When Mg₅Ag₆Al (space group Immm) (on the lattice of Mg5Ag6In) is calculated with GGA-PBEsol, the bulk modulus is 66 GPa.
We ran PET-MAD-S 1.6 (machine-learned potential) on Cd₂Sn₂SeS₃ (space group I4/mmm) and found that its formation energy is -0.5 eV per atom.
When B1 CaS is calculated with AM05, the hole mass (harmonic mean over directions) is 0.481 m_e.
When Sc₅AlGaN₇ (space group R3m) is calculated with r²SCAN, the volume is 11 Å³ per atom.
We ran GGA-PBEsol on Ru3Ir4Co (space group Amm2) and found that its formation energy is 0.0 eV per atom.
When rock-salt InAs (space group Fm-3m) is calculated with TM, the density of states within about 0.2 eV of the Fermi level is 0.550 states/eV per atom and the mean Fermi velocity is 8.041 10⁵ m/s.
When Ti₃Pt₄ (space group I4/mmm) is calculated with HSE, the calculated band gap is 0.0 eV.
When Cr₂ZrTi₂CN₄ (space group Imm2) is calculated with PET-OMat-S (machine-learned potential), the volume is 10 Å³ per atom.
In experiments on unstrained MoPt2 (Immm), the volume is 15.06 Å³/atom (diffraction). We ran HSE on MoPt₂ (space group Immm) (-1% biaxial strain in the (010) plane) and found that its volume is 15 Å³ per atom.
When CoPO (space group P2₁3) is calculated with PET-OMAD-S (machine-learned potential), the shear modulus (Hill average) is 104.7 GPa, the Young's modulus (Hill average) is 265.9 GPa, the elastic constant C11 is 400.5 GPa, the elastic constant C12 is 89.00 GPa, the elastic constant C44 is 79.82 GPa and the Poisson's ratio (Hill average) is 0.270.
When PdCo₃B₂ (space group Fmm2) is calculated with r²SCAN, the volume is 10 Å³ per atom.
When Nb2Fe3Co (space group R-3m) is calculated with r²SCAN, the net magnetic moment is 1.6 μB per atom.
We ran r²SCAN on CrMnO₂F₂ (space group Cmmm) and found that its density of states within about 0.2 eV of the Fermi level is 0.081 states/eV per atom, its spin polarisation near the Fermi level is 100 % and its largest spin moment on one atom is 3.482 μB.
We ran SevenNet-0 (machine-learned potential) on Be₃HgZn₃Te₇ (space group R3m) and found that its lowest optical phonon at the zone centre (negative if imaginary) is 15.69 cm⁻¹.
As measured, unstrained InSe (P63/mmc) has a highest zone-centre phonon of 227 cm⁻¹ (micro-Raman at room temperature). When β-InSe (-2% biaxial strain in the (0001) plane) is calculated with SevenNet-l3i5+D3(BJ) (machine-learned potential) (remark: without LO-TO splitting), the highest zone-center phonon frequency is 217 cm⁻¹.
When MgZnSn₂P₄O₁₆ (space group C2/m) (+3% biaxial strain in the (001) plane, other dimensions held) is calculated with r²SCAN, the mean electron effective mass is 0.49 electron masses.
We ran GAM on K₂RuF₆ (space group P3̄m1) and found that its net magnetic moment is 0.2 μB per atom.
When CdIr₂Ga₂ (space group P4/mbm) is calculated with WC, the calculated band gap is 0.0 eV.
When GaBAs₂ (space group P4̄m2) is calculated with evGW0@r2SCAN, the calculated band gap is 1.3 eV.
We ran HSE on LiLuCl₄ (space group I4₁/a) and found that its onset of strong absorption (10 per μm) is 6.606 eV, its reflectance at 589 nm is 8.872 %, its refractive index at 589 nm is 1.849, its extinction coefficient at 589 nm is 0.000, its refractive index at 193 nm is 2.396 and its extinction coefficient at 193 nm is 0.052.
We ran r2SCAN+D3(BJ) on MgCdSn4O6 (space group Pm) (+2% biaxial strain in the (001) plane) and found that its longest distance from Mg to its first shell of neighbours is 2.058 Å and its strain normal to the (001) plane is -2.045 %.
When Al7PAs2Sb4 (space group R3m) (at 4 GPa) is calculated with r2SCAN0, the calculated band gap is 2.0 eV.
We ran rigid-ion Morse (force field) on SrO (space group P6₃/mmc) (-2% biaxial strain in the (11-20) plane) and found that its energy relative to the unstrained cell is 6.311 meV/atom and its mean in-plane stress, positive in tension is -2.952 GPa.
When SrFeRhAs2 (space group C2) is calculated with LDA, the density of states within about 0.4 eV of the Fermi level is 0.540 states/eV per atom.
We ran MACE-MPA-0 (machine-learned potential) on Mg₂Cd₂S₃Se (space group Pmm2) and found that its lowest optical phonon at the zone centre (negative if imaginary) is 42.80 cm⁻¹.
When Ag2SbGaTe4 (space group C2) is calculated with PET-OMat-S (machine-learned potential), the shear modulus (Hill average) is 6.04 GPa, the Young's modulus (Hill average) is 17.17 GPa, the Poisson's ratio (Hill average) is 0.422, the longitudinal speed of sound in a polycrystal is 2.861 km/s, the transverse speed of sound in a polycrystal is 1.052 km/s and the elastic Debye temperature is 108.8 K.
We ran HSE06+D3 on Zr₂SnS₆ (space group P3̄m1) (-2.4% biaxial strain in the (0001) plane) and found that its strain normal to the (0001) plane is 1.062 %.
We ran rVV10 on CaH₂S₂ (space group P3̄m1) and found that its shear modulus (Hill average) is 10.38 GPa, its Young's modulus (Hill average) is 26.80 GPa, its elastic constant C11 is 43.57 GPa, its elastic constant C12 is 23.71 GPa and its elastic constant C13 is 10.67 GPa.
We ran GGA-PBEsol on MnNi₂Bi₃S₆ (space group C2/m) (remark: without LO-TO splitting) and found that its highest zone-center phonon frequency is 316 cm⁻¹.
We ran r²SCAN on LuNi₅ (space group P6/mmm) (+3% uniaxial strain along [0001]) and found that its density of states within about 0.2 eV of the Fermi level is 0.751 states/eV per atom, its spin polarisation near the Fermi level is -53.87 % and its largest spin moment on one atom is 0.474 μB.
We ran GGA-PBEsol on LaV2Si2C (space group P4/mmm) and found that its volume is 15 Å³ per atom.
We ran HSE on Sr₂Mg₂ZnCu₃Si₄ (space group Cm) and found that its volume is 19 Å³ per atom.